Calculated properties

ordered Al0.5In0.5Se (space group Pmmm), 3 + 3 superlattice / HSE06 / volume: 24 Å³ per atom
zvyagintsevite (Pd3Pb) / LDA (remark: doubtful: it includes the strain energy of another functional's geometry) / formation energy: -0.3 eV per atom; vs measured: formation enthalpy -118.4 kJ/mol (high-temperature direct synthesis calorimetry)
Sr3Ca3SeTeS4 (space group P1), 1 + 1 superlattice / BLYP (remark: doubtful: it includes the strain energy of another functional's geometry) / formation energy: -2.1 eV per atom
Ag-Au-In-Sn compound Ag4Au2InSn (space group P3m1), 1 + 1 superlattice / PBEsol / formation energy: 0.0 eV per atom
LaTeO (space group Cmce) / r2SCAN / density: 6.587 g/cm³ / mean distance to the nearest neighbour: 2.554 Å / lattice constant a: 14.12 Å / lattice constant b: 6.357 Å / lattice constant c: 6.349 Å / mean distance from Te to its nearest neighbour: 2.793 Å
KNaNbCl2Br4 (space group C2/m), 2 + 2 superlattice / SevenNet-0 (machine-learned potential) / volume: 32 Å³ per atom
BaSrCu2Si4 (space group Amm2), 1 + 1 superlattice / HSE06 / density of states within about 0.4 eV of the Fermi level: 0.288 states/eV per atom
Li3AgH4Se2S2 (space group P1), 1 + 1 superlattice / HSEsol / electron effective mass: 0.38 electron masses
W4BC (space group Pca21), 2 + 2 superlattice / MS2 (remark: doubtful: it includes the strain energy of another functional's geometry) / formation energy: 0.0 eV per atom
Zr2WSiGe (space group Pmc2_1), 2 + 2 superlattice / PET-MAD-S 1.6 (machine-learned potential) / elastic Debye temperature: 439.5 K
Ca-Mg-La-Ga compound CaMgLa2Ga8 (space group P-4m2), 1 + 1 superlattice / HSE12 / density of states within about 0.4 eV of the Fermi level: 0.427 states/eV per atom
ordered Sn0.5Ge0.5S (space group Pmc2_1), 3 + 3 superlattice / r²SCAN+rVV10 / computed band gap: 1.3 eV
ordered Cd0.5Hg0.5O (space group Pmma), 1 + 1 superlattice / r²SCAN+D3(BJ) / density: 10.34 g/cm³ / mean distance to the nearest neighbour: 2.293 Å / lattice constant a: 6.720 Å / lattice constant b: 4.911 Å / lattice constant c: 3.359 Å / mean distance from Hg to its 2 nearest neighbours: 2.218 Å
Zn-Ir-Co compound Zn3Ir3Co2 (space group Pmmn), 2 + 2 superlattice / PBEsol+DMFT / largest lasting moment of a d shell in the paramagnet: 0.504 μB / largest instantaneous moment of a d shell: 1.507 μB / mass enhancement of the quasiparticles: 1.460
ordered Ba0.5Sr0.5AuSi (space group P-6m2), 1 + 1 superlattice / WC / density of states within about 0.4 eV of the Fermi level: 0.616 states/eV per atom
CaLaCu2Si2Ge2 (space group Amm2), 1 + 1 superlattice / r2SCAN / density: 5.579 g/cm³ / mean distance to the nearest neighbour: 2.583 Å / lattice constant a: 4.089 Å / lattice constant b: 4.260 Å / lattice constant c: 17.34 Å / mean distance from Si to its 3 nearest neighbours: 2.423 Å
1T-titanium disulfide / rVV10 / density of states within about 0.4 eV of the Fermi level: 0.252 states/eV per atom
CrMoAs4 (space group P-3m1), 2 + 2 superlattice / r2SCAN / reflectance at 589 nm: 46.95 % / refractive index at 589 nm: 4.420 / extinction coefficient at 589 nm: 1.988 / refractive index at 193 nm: 1.351 / extinction coefficient at 193 nm: 2.463
Cu-Li compound Cu3Li (space group Pm-3m) / RPA@PBEsol (remark: doubtful: it includes the strain energy of another functional's geometry) / formation energy: 0.0 eV per atom
La-Fe-Ru-Al compound La2FeRuAl6 (space group P4/mmm), 1 + 1 superlattice / PBEsol / density of states within about 0.4 eV of the Fermi level: 0.354 states/eV per atom / shear modulus (Hill average): 62.41 GPa / Young's modulus (Hill average): 153.6 GPa / Poisson's ratio (Hill average): 0.231 / longitudinal speed of sound in a polycrystal: 5.947 km/s / transverse speed of sound in a polycrystal: 3.518 km/s
Na2NiCuAs2 (space group P-6m2) / PBEsol+DMFT / computed band gap: 0.0 eV
ordered Mg0.75Zn0.25Se (space group P-43m) / PBEsol / bulk modulus: 52 GPa
Nb3Ti2Mo2 (space group R-3m) / BEEF-vdW / density of states within about 0.4 eV of the Fermi level: 1.254 states/eV per atom
NaAgCu2Zr2S6 (space group Amm2), 1 + 1 superlattice / PET-OMAD-S (machine-learned potential) / volume: 18 Å³ per atom
cadmium cyanamide (CdCN2) (space group R-3m) / PBEsol / electron effective mass: 0.70 electron masses
Cd-Hf-Al-Pd compound Cd2HfAlPd4 (space group P4/mmm), 1 + 1 superlattice / MS-B86bl (remark: doubtful: it includes the strain energy of another functional's geometry) / formation energy: -0.6 eV per atom
cobalt iridium silicide (CoIr2Si2) (space group P-3m1) / PBEsol+DMFT / computed band gap: 0.0 eV
Fe2Pt2NiAuCu2 (space group P-4m2), 1 + 1 superlattice / EAM (force field) / shear modulus (Hill average): 46.22 GPa / Young's modulus (Hill average): 127.2 GPa / Poisson's ratio (Hill average): 0.376 / longitudinal speed of sound in a polycrystal: 4.004 km/s / transverse speed of sound in a polycrystal: 1.784 km/s / elastic Debye temperature: 257.2 K
calcium yttrium selenide (CaYSe2) (space group P4/mmm) / AM05+SOC / density of states within about 0.4 eV of the Fermi level: 0.323 states/eV per atom
ordered Hf0.5Zr0.5O2 (space group P2_1), 2 + 2 superlattice / RS-DDH+SOC / computed band gap: 5.6 eV
AlGaS2Te (space group Imm2), 1 + 1 superlattice / HSE06 (remark: doubtful: two programs disagree under PBEsol) / mean distance to the nearest neighbour: 2.344 Å / lattice constant c: 10.22 Å
Co3Ni3Pt2 (space group Pmmm), 1 + 1 superlattice / MACE-MPA-0 (machine-learned potential) / formation energy: -0.1 eV per atom